HSE06@PBE run on PbBr2 [R-3m], freestanding sheet, 1-layer slab finished: calculated energy gap = 3.65 eV [observed: bulk PbBr2 (Pnma): band gap = 4.1 eV (8 K, two-photon excitation spectroscopy)]
rev-vdW-DF2 run on ScSbSe2Te [R3m] finished: hole effective mass (harmonic mean over directions) = 0.207 m_0, G_Hill = 25.00 GPa, Young's modulus E in the Hill approximation = 61.98 GPa, C11 = 86.53 GPa, C12 = 24.05 GPa